{"formula": "Ag2In", "sg": "R3m", "case": "(11-20) surface, 6.1 Å film", "xc": "LDA", "vacuum work function [eV]": 4.40}
{"formula": "InBeN", "sg": "Cmce, No. 64", "case": "(0 0 1)-oriented surface, d_slab = 10.1 Å", "xc": "PBEsol", "vacuum work function [eV]": 4.43}
{"formula": "MgPd", "case": "(110) film, about 9 Å thick, with Al for the outermost Mg", "xc": "PBE", "vacuum work function [eV]": 4.77}
{"formula": "NiCuAl2", "sg": "P4/mmm, No. 123", "case": "(1 1 0)-oriented surface, d_slab = 4.1 Å", "xc": "PBEsol", "vacuum work function [eV]": 4.49}
{"formula": "SnSTe", "sg": "F-43m", "case": "(001) surface, 16.9 Å film", "xc": "PBEsol", "vacuum work function [eV]": 5.05}
{"formula": "SrAg2", "case": "(110) film, about 8 Å thick, with Zn for the outermost Ag", "xc": "r2SCAN", "vacuum work function [eV]": 3.16}
{"formula": "C11b FeAl2", "case": "(1 1 0)-oriented surface, d_slab = 4.2 Å", "xc": "LDA", "remark": "doubtful", "vacuum work function [eV]": 4.73}
{"formula": "palladium diselenide", "sg": "Pa-3, No. 205", "case": "(0 0 1)-oriented surface, d_slab = 12.5 Å", "xc": "r2SCAN", "vacuum work function [eV]": 5.01, "experiment": "PdSe2 (puckered pentagonal layered, Pbca): work function 4.88 eV (film, 20 layers, Kelvin probe force microscopy)"}
{"formula": "ReSTe", "sg": "F-43m, No. 216", "case": "(0 0 1)-oriented surface, d_slab = 15.0 Å", "xc": "PBE", "vacuum work function [eV]": 4.67}
{"formula": "BaSr4", "sg": "R-3m, No. 166", "case": "(0001)-oriented surface, d_slab = 17.2 Å", "xc": "PBEsol", "vacuum work function [eV]": 2.56}
{"formula": "WSiGe", "sg": "P3212, No. 153", "case": "(0001)-oriented surface, d_slab = 4.5 Å", "xc": "LDA", "remark": "doubtful", "vacuum work function [eV]": 4.77}
{"formula": "bcc indium", "case": "(1 1 1)-oriented surface, d_slab = 5.5 Å", "xc": "PBEsol", "vacuum work function [eV]": 4.19, "experiment": "In (I4/mmm): work function 4.1 eV (approximate)"}